Pd8MgCa3 [R3m, no. 160]; r2SCAN; mean atomic volume: 18 A^3/atom
ordered CaGe0.5Si0.5 [Amm2, no. 38]; r2SCAN; mean atomic volume: 24 A^3/atom
AgK2Cs3Sb2 [R-3m, no. 166]; r2SCAN+rVV10; mean atomic volume: 40 A^3/atom
Fe2YBa3O8 [P-3m1, no. 164]; r2SCAN+U; mean atomic volume: 17 A^3/atom
Ni4La2GeSb3 [P-4m2, no. 115]; r2SCAN; mean atomic volume: 19 A^3/atom
ordered Mg0.4Zn0.6 [Cmce, no. 64]; r2SCAN; mean atomic volume: 18 A^3/atom
YAtCl2 [C2/m, no. 12]; r2SCAN+rVV10; mean atomic volume: 35 A^3/atom
ordered Cs0.125Rb0.375K0.5Br [R-3m, no. 166]; r2SCAN+rVV10; mean atomic volume: 38 A^3/atom
MgRuCuGa [Pmmm]; r2SCAN; mean atomic volume: 14 A^3/atom
La3IrSb [Pnma]; r2SCAN+rVV10; mean atomic volume: 31 A^3/atom
nickel(II) sulfide (NiS) [P42/mnm, no. 136]; r2SCAN; mean atomic volume: 16 A^3/atom; vs experimental value: NiS (R3m): volume = 14.02 Å³/atom (diffraction)
MnCrCaP2 [I-4m2, no. 119]; r2SCAN; mean atomic volume: 18 A^3/atom
C7H5N3S2 [P21/c]; r2SCAN+rVV10; mean atomic volume: 12 A^3/atom
Mg3Ir2P2 [Cmcm]; r2SCAN; mean atomic volume: 16 A^3/atom
UCrBaO6 [C2, no. 5]; r2SCAN+U; mean atomic volume: 16 A^3/atom
InAuPd4 [C2/m, no. 12]; r2SCAN; mean atomic volume: 16 A^3/atom
PuNpKBr6 [P-31c, no. 163]; r2SCAN+U; mean atomic volume: 39 A^3/atom
N2H9AsO4 [P21/c, no. 14]; r2SCAN+rVV10; mean atomic volume: 9 A^3/atom; vs experimental value: volume = 9.01 Å³/atom (293 K, diffraction)
AgCaBaF7 [P21/c, no. 14]; r2SCAN; mean atomic volume: 15 A^3/atom
AlScGe [Cmcm, no. 63]; r2SCAN; mean atomic volume: 18 A^3/atom
Mn6NbZr5 [Immm, no. 71]; r2SCAN; mean atomic volume: 19 A^3/atom
Nb5RhTe12 [C2/m, no. 12]; r2SCAN+rVV10; mean atomic volume: 27 A^3/atom
Ta9Ni2Se6 [P-62m, no. 189]; r2SCAN; mean atomic volume: 19 A^3/atom
Tl5KCl6 [C2/m, no. 12]; r2SCAN+rVV10; mean atomic volume: 32 A^3/atom
K4Ca(CN2)3 [Im-3m]; r2SCAN; mean atomic volume: 16 A^3/atom
GaZnCl4 [P-1, no. 2]; r2SCAN+rVV10; mean atomic volume: 26 A^3/atom
Al4PdLa [Pmma, no. 51]; r2SCAN; mean atomic volume: 19 A^3/atom
simonite (HgTlAs3S6); r2SCAN; mean atomic volume: 26 A^3/atom; vs experimental value: volume = 24.63 Å³/atom (diffraction)
ReCs4O5 [I4, no. 79]; r2SCAN+rVV10; mean atomic volume: 23 A^3/atom
ordered CaPd2Ga0.5Al1.5 [P-4m2, no. 115]; r2SCAN; mean atomic volume: 19 A^3/atom
AgRuLa4 [C2/c, no. 15]; r2SCAN; mean atomic volume: 33 A^3/atom
PuAc2Cs2O6 [C2/m, no. 12]; r2SCAN+U; mean atomic volume: 23 A^3/atom